formula  symmetry  functional  volume [A^3/atom]  experiment
ordered Mg$_{0.5}$Cd$_{0.5}$S  Pmn2$_{1}$, No. 31  PET-OMat-S (machine-learned potential)  24.6  -
Mg$_{2}$Cu  P$\bar{3}$m1, No. 164  WC  18.3  Mg2Cu (Fddd): volume = 18.22 Å³/atom (diffraction)